First-principles data

1. HgMoO4 (#2): r²SCAN+U modulus of elasticity in shear 28 GPa, elastic modulus 74 GPa
2. RbZr2S4 (#11): r2SCAN modulus of elasticity in shear 21 GPa, elastic modulus 53 GPa
3. CsCuHfS3 (#11): r2SCAN modulus of elasticity in shear 24 GPa, elastic modulus 60 GPa
4. Nd3Cu3Sb4 (#220): r2SCAN modulus of elasticity in shear 53 GPa, elastic modulus 129 GPa
5. Lu2Si2O7 (#92): r2SCAN modulus of elasticity in shear 82 GPa, elastic modulus 212 GPa [expt.: Lu2Si2O7 (beta (type C), C2/m): Young's modulus 198 GPa (ceramic, 300 K, nanoindentation)]
6. Sr4Sb2S (#122): r²SCAN+rVV10 modulus of elasticity in shear 19 GPa, elastic modulus 47 GPa
7. BaLa4As2Se2S (#139): r²SCAN+rVV10 modulus of elasticity in shear 38 GPa, elastic modulus 96 GPa
8. Ir19Al17Si25 (#8): r2SCAN modulus of elasticity in shear 68 GPa, elastic modulus 181 GPa